DFT results

We ran DFT-HSE06 on Cs2(OH)Cl [P21/m] and found that its calculated Eg is 5.63 eV.
When Bi2O2(SO4) [P21/c] is calculated with G0W0 with spin-orbit coupling, the calculated Eg is 4.99 eV.
When Ca4AsI5 [C2/m] is calculated with DFT-HSE06, the calculated Eg is 2.82 eV.
When Tc₃Ni [Pm3̄m, #221] is calculated with DFT-r2SCAN, the calculated Eg is 0.00 eV.
We ran HSE06+D3 on silicon monoselenide (SiSe) [Pnma, #62] and found that its calculated Eg is 0.72 eV.
We ran DFT-HSE06 on N3SO2F [Cc] and found that its calculated Eg is 6.07 eV.
We ran an optimally tuned hybrid with spin-orbit coupling on CsCd₄As₃ [P4/mmm, #123] and found that its calculated Eg is 0.74 eV.
We ran DFT-HSE06 on GaAl₃As₄ [P4̄3m, #215] and found that its calculated Eg is 1.90 eV. Measurements on Ga0.25Al0.75As (alloy, F-43m) find a band gap of 2.0 eV (300 K, indirect, Schottky barrier photoresponse).
When pavonite (AgBi₃S₅) is calculated with HSE06 with spin-orbit coupling, the calculated Eg is 0.60 eV. When AgBi3S5 (C2/m) is measured, the band gap is 0.6 eV (polycrystal, 295 K, diffuse reflectance absorption edge).
When Sc₄GeTe₄ [R3̄m, #166] is calculated with DFT-HSE06, the calculated Eg is 0.00 eV.
We ran DFT-HSE06 on Sr₁₇Cu₁₈AuP₁₈ [C2, #5] and found that its calculated Eg is 0.00 eV.
When rhombohedral praseodymium orthoaluminate is calculated with DFT-HSE06 (remark: 4f levels left out), the calculated Eg is 5.49 eV.
When Bi₁₆AuSc₁₅S₄₈ [R3, #146] is calculated with DFT-r2SCAN, the calculated Eg is 0.44 eV.
We ran DFT-r2SCAN on Au₅Ga₂ [C2/c, #15] and found that its calculated Eg is 0.00 eV.
When Sr₃La(CN₂)₂F₅ [Cm, #8] is calculated with DFT-HSE06, the calculated Eg is 5.48 eV.
We ran DFT-HSE06 on Ag16Cd7FeSi8O32 [C2] and found that its calculated Eg is 0.95 eV.
When Na₂ZrSiO₅ [P2₁/c, #14] is calculated with DFT-r2SCAN, the calculated Eg is 4.71 eV.
We ran DFT-r2SCAN on aluminum orthoniobate (AlNbO₄) [P4̄2₁m, #113] and found that its calculated Eg is 2.66 eV.
We ran DFT-HSE06 on BiNb2O6F [Imma] and found that its calculated Eg is 3.56 eV.
We ran r2SCANh on Pb₁₅Tm₈ZnSb₈O₄₈ [P1, #1] (remark: 4f levels left out) and found that its calculated Eg is 4.06 eV.
When Hf₂CuGe₂ [P4/mbm, #127] is calculated with DFT-r2SCAN, the calculated Eg is 0.00 eV.
When TlPrTe₄ [P4/nbm, #125] is calculated with r2SCANh (remark: 4f levels left out), the calculated Eg is 0.81 eV.
When Er3NiGaS7 [P63] is calculated with r2SCAN+rVV10 (remark: 4f levels left out), the calculated Eg is 1.53 eV.
We ran r2SCANh on Hf₈Sn(CN₂)₃N₁₀ [P3̄m1, #164] and found that its calculated Eg is 2.61 eV.
We ran r2SCANh on Mg₄InGa₇Sn₄N₁₆ [I4̄, #82] and found that its calculated Eg is 2.19 eV.
When Gd3MgO [Pm-3m] is calculated with r2SCAN+rVV10, the calculated Eg is 0.00 eV.
We ran DFT-HSE06 on YTa(AsO₄)₂(SO₄) [Cc, #9] and found that its calculated Eg is 5.18 eV.
We ran DD-r2SCANH with spin-orbit coupling on Cs₄SeCl₂ [I4₁/amd, #141] and found that its calculated Eg is 4.16 eV.
We ran DFT-HSE06 on Bi₁₆Sn₁₅MoO₅₆ [P1̄, #2] and found that its calculated Eg is 2.09 eV.
When Pr₃Si₂O₇Cl₃ [P2₁, #4] is calculated with DFT-HSE06 (remark: 4f levels left out), the calculated Eg is 6.38 eV.
When Cu2InGaO4 [P-3m1] is calculated with DFT-HSE06, the calculated Eg is 1.88 eV.
When MgCd₂₄Be₅Se₃₀ [C2, #5] is calculated with HSEsol, the calculated Eg is 1.89 eV.